DFT results

Rh₆GaSn (space group Cmmm) by SCAN+rVV10 -> V/N 14.2 Å³/atom
TaSn2S2Se4 (space group P3m1) by r²SCAN+rVV10 -> V/N 23.9 Å³/atom
Lu2C3N6 (space group C2/m) by PBEsol -> V/N 11.9 Å³/atom [lab value: Lu2C3N6 (R32): volume 15.16 Å³/atom (293 K, diffraction)]
NiSn (space group P63/mmc), -1.5% uniaxial strain along [0001] by HSE06 -> V/N 16.8 Å³/atom [lab value: unstrained NiSn (P63/mmc): volume 18.18 Å³/atom (diffraction)]